Calculated properties

Calculations on ordered Zn0.5Cd0.5AsP in P1 with HSE yield an atomic volume of 22.0 Å³/atom. Calculations on BaMg2O3 in Immm with GGA-PBEsol yield an atomic volume of 13.1 Å³/atom. With PET-OMAD-S (machine-learned potential), we obtain for ordered CuHgInTe0.5S2.5 in P1 an atomic volume of 23.6 Å³/atom. With PET-OMat-S+D3(BJ) (machine-learned potential), we obtain for Ge1 Mo1 N4 Na2 in I-4 (uniaxially strained by +0.8% along [001]) an atomic volume of 14.1 Å³/atom. Calculations on Cu3 O3 Te1 V1 in R3m with r²SCAN yield an atomic volume of 16.8 Å³/atom. In the lab, unstrained PtAl2 (Fm-3m) shows a volume of 17.20 Å³/atom (diffraction). With GGA-PBEsol, we obtain for fluorite-type platinum dialuminide in Fm-3m (uniaxially strained by -1.2% along [111]) an atomic volume of 17.0 Å³/atom. Experimentally, ZrCl4 (P2/c) at ambient pressure has a volume of 27.82 Å³/atom (diffraction). Calculations on zirconium tetrachloride in I-42m (at 4 GPa) with r2SCAN+D3(BJ) yield an atomic volume of 25.0 Å³/atom. With r²SCAN, we obtain for ordered Hf0.5Ti0.5NiGe2 in P4mm an atomic volume of 15.1 Å³/atom. With GAM, we obtain for cubic antiperovskite Sr3NSb (-1% isotropic strain within the (001) plane) an atomic volume of 29.1 Å³/atom. Calculations on Cu4Sn in I4/m with AM05 yield an atomic volume of 13.3 Å³/atom. As measured, GaAs (F-43m) has a volume of 22.59 Å³/atom (diffraction). Calculations on gallium arsenide in P42/mnm with GFN1-xTB (tight binding) yield an atomic volume of 25.4 Å³/atom. Calculations on O1 S1 Sb1 in I4/mmm (uniaxially strained by +2% along [110]) with HSE yield an atomic volume of 17.5 Å³/atom.